Calculations on monoclinic ordered Sc2P0.5As0.5Bi (P2/m) with HSEsol+SOC yield a volume of 22.2 Å³ per atom.
Calculations on tetragonal Mg2ZnO3 (I4/mmm) (under uniaxial strain of -1.2% in the [110] direction) with AM05 yield a volume of 9.6 Å³ per atom.
With HSE06, we obtain for tetragonal Ge5Si (I-4m2) (ε_biax = +1.6% in the (001) plane) a volume of 22.8 Å³ per atom.
With LDA, we obtain for orthorhombic MnPd5 (Cmmm) a net magnetic moment of 0.79 μB per atom.
Calculations on inverse Heusler Mn2RuSn with HSE06 yield a lowest optical phonon at the zone centre (negative if imaginary) of 143.1 cm⁻¹.
Calculations on rhombohedral BaPdCdGa (R3m) with PBEsol yield a volume of 25.5 Å³ per atom.
Calculations on trigonal SrLaZn2Sb2 (P-3m1) with PBEsol yield a formation energy of -0.69 eV per atom.
With r2SCAN, we obtain for triclinic AlIn2AuO6 (P-1) a formation energy of -1.71 eV per atom.
Calculations on rhombohedral NaLa2NbO6 (R3) with PBEsol yield a volume of 14.0 Å³ per atom.
With HSE06, we obtain for CaYLiS3 (C2/m) a lowest optical phonon at the zone centre (negative if imaginary) of 88.21 cm⁻¹.
Calculations on Sr2Cu2InSi (P4mm) with optB86b-vdW yield a formation energy of -0.29 eV per atom.
Calculations on tetragonal ordered Sn0.25Ge0.5Si0.25Se2 (P-4) with PBEsol+D3(BJ) (remark: doubtful) yield a hole mass (harmonic mean over directions) of 0.439 m_e.
Calculations on CaTiO3 (Imma) (on the lattice of CaSnO3) with LDA yield a calculated band gap of 1.91 eV. Experimentally, unstrained CaTiO3 (orthorhombic perovskite, Pnma) has a band gap of 3.5 eV.
Calculations on hexagonal NaBC (P6_3/mmc) (ε_biax = +1.5% in the (0001) plane) with LDA (remark: doubtful) yield a mean electronic relative permittivity of 8.885 and a long-wavelength refractive index (mean over directions) of 2.981.
Calculations on MnGa4 (Im-3m) (at 8 GPa) with LDA yield a density of states within about 0.4 eV of the Fermi level of 0.492 states/eV per atom and a largest spin moment on one atom of 0.551 μB. In experiments on MnGa4 (cubic PtHg4 type, Im-3m) at ambient pressure, the ordered moment is 0.8 μB (for Mn, 1.5 K, neutron powder diffraction).
With r2SCAN, we obtain for stannite Cu2ZnSnS4 a volume of 19.8 Å³ per atom. Measurements on Cu2ZnSnS4 (I-4) find a volume of 20.02 Å³/atom (293 K, diffraction).
With r2SCAN, we obtain for orthorhombic ordered NbAs0.5P0.5 (Pmc2_1) a formation energy of -0.84 eV per atom.
With MACE-MPA-0 (machine-learned potential), we obtain for rhombohedral NaCaMgInBr6 (R3) a volume of 32.0 Å³ per atom.
With r2SCAN, we obtain for tetragonal AgBiOSe (P4/nmm) (ε_biax = -3% in the (110) plane) a volume of 18.4 Å³ per atom.
With LDA, we obtain for monoclinic ordered Sn0.25Ge0.75 (Cm) a formation energy of 0.04 eV per atom.
Calculations on orthorhombic ordered Cd0.5Mg0.5Se (Pmc2_1) with r2SCAN yield a calculated smallest direct gap of 2.131 eV.
Calculations on tetragonal Li3InAl2Se6 (I-4) with PET-MAD-S 1.6 (machine-learned potential) yield a formation energy of -1.20 eV per atom.
Calculations on 3R-NbS2 (R3m) (+1% biaxial strain in the (0001) plane) with OFR2 yield a density of states within about 0.2 eV of the Fermi level of 1.002 states/eV per atom and a mean Fermi velocity of 2.036 10⁵ m/s.
With SevenNet-l3i5 (machine-learned potential), we obtain for orthorhombic MnFeInGa (Pmmm) (remark: doubtful: it relaxed to a cell whose proportions differ from the given one's by over 8%) a shear modulus (Hill average) of 32.45 GPa, a Young's modulus (Hill average) of 86.41 GPa, a Poisson's ratio (Hill average) of 0.331, a longitudinal speed of sound in a polycrystal of 3.991 km/s, a transverse speed of sound in a polycrystal of 2.004 km/s and an elastic Debye temperature of 270.3 K.
Calculations on LuBi3O4Br4 (I4mm) with r²SCAN+D3(BJ) yield a mean electron effective mass of 0.31 electron masses.
Calculations on B3N2P (C222) with PBEsol yield a hole mass (harmonic mean over directions) of 0.377 m_e, a shear modulus (Hill average) of 248.0 GPa, a Young's modulus (Hill average) of 569.2 GPa, a Poisson's ratio (Hill average) of 0.147 and a Vickers hardness (empirical estimate) of 37.45 GPa.
Calculations on tetragonal ordered Zr2Ge0.5Si0.5 (I422) with r2SCAN yield a density of 6.535 g/cm³, a mean distance to the nearest neighbour of 2.788 Å, a lattice constant a of 6.648 Å, a lattice constant c of 5.353 Å and a mean distance from the Zr site to its 15 nearest neighbours of 3.232 Å.
Calculations on orthorhombic WPt (Pmma) with HSE06 (remark: doubtful: the average over energy may be far from the value at the Fermi level itself, and can even change the other way) yield a density of states within about 0.2 eV of the Fermi level of 0.387 states/eV per atom.
Calculations on InGa3P4 (Pmm2) with r2SCAN yield a static dielectric constant of 11.8.
Calculations on tetragonal LaTi2Ir3 (P4/mmm) with HISS yield a volume of 16.9 Å³ per atom.
Calculations on wurtzite CdSe (P63mc) (+2% biaxial strain in the (10-10) plane) with Stillinger-Weber (force field) (remark: without LO-TO splitting) yield a highest zone-center phonon frequency of 254 cm⁻¹.
With HSE06, we obtain for monoclinic SrSc2Te4 (P2/m) a formation energy of -1.60 eV per atom.